Calculated properties

Q: What does rVV10 give for Pd₂AsTe₃ in P3̄m1 (remark: doubtful: it includes the strain energy of another functional's geometry)?
A: The formation energy is -0.16 eV/atom.

Q: What does SevenNet-0 (machine-learned potential) give for AgNa₄I₅ in R3̄m?
A: The elastic constant C11 is 18.10 GPa, the elastic constant C12 is 20.29 GPa, the elastic constant C13 is 12.89 GPa, the elastic constant C33 is 27.35 GPa and the elastic constant C44 is 5.39 GPa.

Task: estimate the PBEsol result for EuCa2Sn4 in Immm.
Answer: lowest optical phonon at the zone centre (negative if imaginary) 29.85 cm⁻¹

Q: What does LDA give for C₂H₁₂B₂N₂ in P2₁/c?
A: The volume is 6.6 Å³/atom.
Measurements on C2H12B2N2 (P21/c) find a volume of 7.55 Å³/atom (100 K, diffraction).

Task: estimate the HSE06 result for KLiZn3O4 in Cm.
Answer: calculated band gap 3.29 eV

Q: What does PET-OMat-S (machine-learned potential) give for Cd2Zn2Se3Te in P3m1?
A: The elastic constant C44 is 16.28 GPa, the Poisson's ratio (Hill average) is 0.326, the longitudinal speed of sound in a polycrystal is 3.588 km/s, the transverse speed of sound in a polycrystal is 1.825 km/s and the elastic Debye temperature is 200.0 K.

Q: What does PBEsol give for Ca₂AsI in P3m1?
A: The formation energy is -1.44 eV/atom.

Q: What does PET-OMAD-S (machine-learned potential) give for Hf₂Si₃Ge in Amm2?
A: The bulk modulus is 129 GPa.

Task: estimate the PET-OMAD-S (machine-learned potential) result for NaCl-type InP (+2.4% strain applied along the [110] axis).
Answer: energy relative to the unstrained cell 2.862 meV/atom and uniaxial stress, positive in tension 1.883 GPa

Q: What does GFN1-xTB (tight binding) give for CdCu₇ in Fm3̄m (at the lattice parameters of Cu₇In)?
A: The bulk modulus is 60 GPa.

Task: estimate the HSE06+D3 result for ZrS3 in P21/m (-2.25% uniaxial strain along [001]).
Answer: volume 20.7 Å³/atom

Task: estimate the DD-PBE0 result for Cd₂PbS₃ in P3m1.
Answer: calculated smallest direct gap 2.477 eV

Task: estimate the SOGGA result for TiAu2 in I4/mmm (+1.5% biaxial strain in the (110) plane).
Answer: volume 16.6 Å³/atom
Experiment gives unstrained TiAu2 (I4/mmm) a volume of 16.74 Å³/atom (diffraction).

Q: What does HSE06+D3(BJ) give for Ag₂Se₃ in R3̄m?
A: The density of states within about 0.2 eV of the Fermi level is 0.333 states/eV per atom.

Q: What does PBEsol give for AgInSe₂ in P4̄2₁m?
A: The density is 6.871 g/cm³, the mean distance to the nearest neighbour is 2.676 Å, the lattice constant a is 6.760 Å, the lattice constant c is 4.026 Å and the mean distance from the In site to its 6 nearest neighbours is 2.799 Å.
When AgInSe2 (chalcopyrite, I-42d) is measured, the density is 5.81 g/cm³ (X-ray).

Q: What does r2SCAN give for In4BSb5 in R-3m?
A: The volume is 25.7 Å³/atom.

Task: estimate the HSE12s result for MoTa in Pm3̄m.
Answer: calculated band gap 0.00 eV

Task: estimate the r2SCANh result for SiBr₃ in R3̄.
Answer: calculated smallest direct gap 5.404 eV

Task: estimate the HSE06 result for Al₂CdZr in P4/mmm.
Answer: bulk modulus 102 GPa

Task: estimate the r2SCAN result for ZnCdSr₂O₂Te₂ in P3m1.
Answer: volume 24.7 Å³/atom

Task: estimate the HSE06+D3(BJ) result for C₁₆H₃₀Si₂ in P1̄ (at 1.5 GPa).
Answer: volume 8.0 Å³/atom
In experiments on C16H30Si2 (P-1) at ambient pressure, the volume is 9.78 Å³/atom (178 K, diffraction).

Task: estimate the LAK result for ScSrBaSbO₆ in R3.
Answer: electron effective mass 0.59 m_e

Task: estimate the HSE06 result for GaInSTe in Ima2 (at 4.5 GPa).
Answer: calculated smallest direct gap 0.376 eV

Task: estimate the r2SCAN result for Ru₂CuIr₂Co₂ in Pm.
Answer: density 14.03 g/cm³, mean distance to the nearest neighbour 2.539 Å, lattice constant a 4.602 Å, lattice constant b 2.663 Å, lattice constant c 14.89 Å and β of the conventional cell 95.33 °

Q: What does r2SCAN give for InGa2B2P5 in R3m?
A: The volume is 17.7 Å³/atom.

Task: estimate the evGW@r2SCAN result for Zn₃Mg₂S₂Te₃ in R3m.
Answer: calculated smallest direct gap 2.218 eV

Q: What does LDA give for ZrTi2VC4 in C2/m?
A: The formation energy is -0.81 eV/atom.

Task: estimate the r2SCAN+rVV10 result for Al₆NiIrAg₄ in P4mm.
Answer: volume 15.0 Å³/atom

Task: estimate the PET-OMat-S (machine-learned potential) result for Hg₃Ni₂Zr in P6/mmm.
Answer: shear modulus (Hill average) 29.58 GPa, Young's modulus (Hill average) 81.50 GPa, elastic constant C11 142.3 GPa, elastic constant C12 111.3 GPa, elastic constant C13 81.17 GPa and elastic constant C33 168.6 GPa

Q: What does HSE06 give for Ru4PtNi in Cm (Cm order with 50% unlike pairs)?
A: The calculated band gap is 0.00 eV.

Q: What does GW (G0W0@PBEsol) give for C₇H₄BrNS in P2₁ (at 3 GPa)?
A: The calculated band gap is 3.86 eV.

Task: estimate the HSE06 result for WSc₆O₁₂ in R3̄ (-2% strain applied along the [11̄00] axis).
Answer: calculated band gap 4.73 eV